Formula & Symmetry & Case & Functional & Remark & Result & expt. \\
\hline
Mn₂NiIn₃ intermetallic & #123 & +1% isotropic strain within the (110) plane & PBEsol & - & average DOS within approximately ±0.2 eV of the Fermi level 0.641 states/eV per atom; spin polarization ratio near the Fermi energy -20.16 %; largest single-site spin moment (m_max) 3.149 Bohr magnetons; E_strain 1.405 meV/atom; average of the two in-plane principal stresses (tension taken as positive) 1.631 GPa & - \\
TiNbCu4Al2 & P4/mmm & -1% biaxial strain in the (001) plane & r²SCAN & - & perpendicular strain ε_⊥ along the (001) normal 1.320 % & - \\
Mg₃Hg₂STe₄ & #160 & - & HSE06 & - & volume per atom 32.1 Å^3/atom & - \\
palladium germanide (PdGe₂) & #64 & - & SG4 & - & average DOS within approximately ±0.4 eV of the Fermi level 0.355 states/eV per atom & - \\
Fe₄Pt intermetallic & #87 & 120° magnetic spiral & LDA & - & net magnetization 0.00 μB per atom & - \\
rocksalt HgS & #225 & - & OFR2 & - & average DOS within approximately ±0.2 eV of the Fermi level 0.473 states/eV per atom; Fermi velocity averaged over the Fermi surface 5.301 10⁵ m/s & - \\
Mn5Ge2 & C2/c & - & r²SCAN & - & average DOS within approximately ±0.4 eV of the Fermi level 0.513 states/eV per atom; spin polarization ratio near the Fermi energy -26.52 %; largest single-site spin moment (m_max) 3.782 Bohr magnetons & Mn5Ge2 (κ): ordered moment = 2.02 μB (for Mn, second Mn sublattice) \\
lanthanum manganese aluminum oxide (La₂MnAlO₆) & #123 & - & HSE06 & doubtful: the run may have ended in a false, metastable or unconverged electronic or spin state & average DOS within approximately ±0.2 eV of the Fermi level 0.126 states/eV per atom; spin polarization ratio near the Fermi energy 100 % & - \\
iron niobium sulfide (FeNb₂S₆) & #8 & -0.8% strain applied along the [010] axis & HSE06+D3 & - & a-axis length 5.547 angstrom; lattice constant b 9.502 angstrom; c 6.422 angstrom; D_calc 4.441 g/cm3; mean NN distance 2.323 angstrom; minimum distance from Fe to its nearest neighbors 2.295 angstrom & - \\
iron ruthenium silicide (Fe₃Ru₄Si) & #139 & - & PET-OMat-S (machine-learned potential) & - & ΔE_f -0.09 eV atom⁻¹ & - \\
Hg₃Zn₄S₅Se₂ & #160 & - & MACE-MPA-0 (machine-learned potential) & - & volume per atom 23.9 Å^3/atom & - \\
strontium palladium iodide (Sr₂PdI) & #11 & - & vdW-DF2 & doubtful: it includes the strain energy of another functional's geometry & ΔE_f -1.34 eV atom⁻¹ & - \\
L12 NbCo₃ & #221 & -1.6% strain applied along the [001] axis & PET-MAD-S 1.6 (machine-learned potential) & - & E_strain 2.707 meV/atom; σ_uniaxial (tensile > 0) -4.539 GPa & - \\
Ag₃PO₄ & #121 & - & r2SCANh & - & volume per atom 14.2 Å^3/atom & Ag3PO4 (P-43n): volume = 13.68 Å³/atom (diffraction) \\
C2Cl4N3P & Cmcm & +0.5% biaxial strain in the (001) plane & HSE06+D3 & - & a-axis length 7.321 angstrom; lattice constant b 12.94 angstrom; c 8.764 angstrom; D_calc 1.911 g/cm3; mean NN distance 1.553 angstrom; minimum distance from P to its nearest neighbors 1.608 angstrom & - \\
osmium germanide (Os₃Ge) & #194 & - & WC & - & average DOS within approximately ±0.2 eV of the Fermi level 1.104 states/eV per atom & - \\